Q: What does HSE06 give for orthorhombic Rb2Zn3Te4 (C222, #21)?
A: The volume is 33.2 Å³/atom.

Task: estimate the r²SCAN result for PbHgO2 (R-3m).
Answer: volume 20.7 Å³/atom

In experiments on LiGaSi2O6 (C2/c), the volume is 10.12 Å³/atom (298 K, diffraction).
Q: What does r²SCAN give for LiGaSi2O6 (C2/c)?
A: The volume is 10.2 Å³/atom.

Task: estimate the r²SCAN result for rhombohedral LiAgY2S4 (R-3m, #166).
Answer: volume 21.0 Å³/atom